DFT (r2SCAN) gives SrRh2B2 (space group I4/mmm) a mean atomic volume of 16.0 A^3/atom. In experiments on SrRh2B2 (Fddd), the volume is 15.02 Å³/atom (diffraction).